Calculated properties

Calculations on a (11-20) slab of AsGaIn3N3 (P3m1, #156) (3.6-Å-thick slab) with GGA-PBEsol yield a surface energy of 0.5 J/m².
With PBE+D3(BJ), we obtain for a free-standing 2D crystal of ClHf2PS2 (Pm, #6) (1L) a formation energy of -1.3 eV per atom.
With PBEsol+D3(BJ), we obtain for a (0001) slab of sapphire (aluminum oxide) (4.4-Å-thick slab) an electron affinity of 2.2 eV. Measurements on Al2O3 (amorphous) find an electron affinity of 3 eV.
With PET-OMAD-S (machine-learned potential), we obtain for the (001) surface of SC16 GaAs (Pa-3) (3.5 Å film) a surface energy of 0.4 J/m². Experiment gives GaAs (F-43m) a surface energy of 0.76 J/m² ((110) face, fracture surface energy).
Calculations on smithsonite (ZnCO3) (R-3c) with r²SCAN yield a computed band gap of 4.4 eV.
Calculations on Ca8SCl15 (Cm) (middle pair) with PBE+D3(BJ) yield a shortest distance between the two S atoms of 2.143 Å.
With vdW-DF-cx, we obtain for a (110) slab of zinc-blende gallium bismuthide (F-43m, #216) (6.7-Å-thick slab) a computed band gap of 0.0 eV.
Calculations on a (11-20) slab of AsGaILi (R3m, #160) (6.2-Å-thick slab) with PBE+D3 (remark: doubtful: it includes the strain energy of another functional's geometry) yield a surface energy of 0.5 J/m².
Calculations on a neutral missing oxygen atom (VO) (next to 2 Sb and 1 Ta) in O5SbTa (Pm, #6) (28-atom supercell, elemental reference states) with MACE-MPA-0 (machine-learned potential) (remark: doubtful) yield a formation energy of 3.2 eV.
With GGA-PBE, we obtain for a neutral missing sulfur atom (VS) (site 1 of 4) in Ge3S8Si (C2, #5) (24-site supercell) a computed widest gap near the Fermi level of 1.045 eV and a computed gap between filled and empty levels of 1.045 eV.
With PBE0@PBE, we obtain for a (010) slab of Al2GaInN4 (Cm, #8) (4.9-Å-thick slab) an ionization energy of 6.5 eV.
Calculations on HfO8Sn2Zr (Pmm2, #25) with GGA-PBEsol yield a formation energy of -2.4 eV per atom.
With RPBE, we obtain for a (001) slab of ZnP2O6 (zinc metaphosphate) (C2/c, #15) (4.7-Å-thick slab) a surface energy of 0.7 J/m².
Calculations on Co3Ag (Pm-3m) with WC yield a density of states within about 0.4 eV of the Fermi level of 1.143 states/eV per atom, a spin polarisation near the Fermi level of -76.83 % and a largest spin moment on one atom of 1.798 μB.
Calculations on a sheet of PtS2 (P-3m1) (1 layer) with PET-OMAD-S+D3(BJ) (machine-learned potential) yield a cleavage energy of 0.9 J/m².
Calculations on a (11-20) slab of Ge2SiSn (P3m1, #156) (d_slab = 6.2 Å, hydrogen termination) with GGA-PBE yield an electron affinity of 3.2 eV.
Calculations on a (11-20) slab of PbSSeSn (R3m, #160) (8.5-Å-thick slab) with r²SCAN+rVV10 yield an ionization energy of 4.7 eV.
With EAM (force field), we obtain for the (100) surface of TaW (P2/m) (6.6 Å film) a surface energy of 2.9 J/m².
Calculations on the (11-20) surface of millerite (NiS) (R3m) (14.1 Å film) with GGA-PBEsol yield a work function of 5.3 eV.
With LDA, we obtain for CaMg2O12S3 (P63/m, #176) (remark: doubtful) a hole mass (harmonic mean over directions) of 4.342 m_e.
With HSE06@PBE, we obtain for a free-standing 2D crystal of I2Li4O (I4/mmm, #139) (3 ML) an ionization energy of 6.7 eV.
Calculations on the (100) surface of FeCoB2 (Pmn21) (4.5 Å film) with GGA-PBE yield a magnetic moment of 0.4 μB per atom.
Calculations on a free-standing 2D crystal of In2STe with GGA-PBEsol (remark: doubtful) yield an electron affinity of 4.1 eV.
Calculations on Ga6NP5 (P31m, #157) with r²SCAN yield a Vickers hardness (empirical estimate) of 9.432 GPa, a longitudinal speed of sound in a polycrystal of 6.427 km/s, a transverse speed of sound in a polycrystal of 3.769 km/s and an elastic Debye temperature of 470.5 K.
Calculations on C2N2S2Sr (C2/c, #15) with GGA-PBEsol yield a lattice constant a of 9.924 Å, a lattice constant b of 6.518 Å and a lattice constant c of 8.010 Å. Experiment gives C2N2S2Sr (C2/c) a = 9.855, b = 6.629, c = 8.196 Å (diffraction, on the paper's own axes).
With PBE+D3(BJ), we obtain for a free-standing 2D crystal of 1T-tantalum disulfide (3 ML) a work function of 5.1 eV. When TaS2 (P-3m1) is measured, the work function is 5.2 eV.
Calculations on a neutral missing carbon atom (Va_C) (next to 4 Ti and 2 V) in C2TiV (P4/mmm, #123) (32-atom supercell, elemental reference states) with r²SCAN yield a formation energy of 0.6 eV.
With GGA-PBEsol, we obtain for WGeSi (Amm2) a density of states within about 0.4 eV of the Fermi level of 0.184 states/eV per atom.
Calculations on TaNbO5 (Pm) with GGA-PBEsol yield a lattice constant a of 3.832 Å, a lattice constant b of 3.847 Å, a lattice constant c of 6.763 Å, a density of 6.128 g/cm³, a mean distance to the nearest neighbour of 1.920 Å and a mean distance from Ta to its 6 nearest neighbours of 1.979 Å.
Calculations on Se4TeZn5 (I-4m2, #119) with BLYP+D3(BJ) yield a volume of 24 Å³ per atom.
With GGA-PBE, we obtain for the (001) surface of rock-salt ZnO (Fm-3m) (8.5 Å film) an electron affinity of 4.3 eV. Experiment gives ZnO (P63mc) an electron affinity of 4.35 eV (approximate).
With r²SCAN, we obtain for a (100) slab of ZrGeO4 (zirconium germanate) (I-4m2, #119) (7.7-Å-thick slab) an ionization energy of 7.0 eV.